Simulation summary

r2SCAN gives ordered Hf₀.₅Ti₀.₅O₂ (#12) an E_f of -3.51 eV per atom. In experiments on HfTiO4 (orthorhombic alpha-PbO2 type, disordered, Pbcn), the formation enthalpy is -2034 kJ/mol (powder, 298 K, oxide-melt solution calorimetry with tabulated oxide enthalpies). r2SCAN gives Na2CuSiO4 (Pc) an E_f of -2.02 eV per atom. r2SCAN predicts that KFeTi₂Se₅ (#11) has an E_f of -1.15 eV per atom. r²SCAN+rVV10 gives Rb₄BaAs₂ (#62) an E_f of -0.65 eV per atom. LAK gives Cs4Ba3Mg10P10 (Immm) an E_f of -0.91 eV per atom. r²SCAN+rVV10 predicts that ordered BaTe₀.₅Se₁.₅ (#5) has an E_f of -1.57 eV per atom. r2SCAN gives NaTiO₂ (#59) an E_f of -2.66 eV per atom. r2SCAN gives Lu₂MoO₆ (#121) an E_f of -3.09 eV per atom. r²SCAN+U predicts that LuUF₈ (#111) has an E_f of -3.96 eV per atom. r²SCAN+rVV10 gives manganese dibromide (#10) an E_f of -1.20 eV per atom. In the lab, MnBr2 (P-3m1) shows a formation enthalpy of -96 kcal/mol (298 K). r2SCAN gives Co₂Cr₃MoO₈ (#166) an E_f of -1.97 eV per atom. r2SCAN gives CaLa₂ZrO₆ (#146) an E_f of -3.58 eV per atom. HSE06 predicts that KBa₂Ta₃O₁₀ (#38) has an E_f of -2.99 eV per atom. r2SCAN predicts that barium orthotellurate (#225) has an E_f of -2.44 eV per atom. r2SCAN gives Sr₂MnMoO₆ (#139) an E_f of -2.66 eV per atom. PBEsol predicts that Rb₃(OH)₃·2H₂O (#6) has an E_f of -1.30 eV per atom.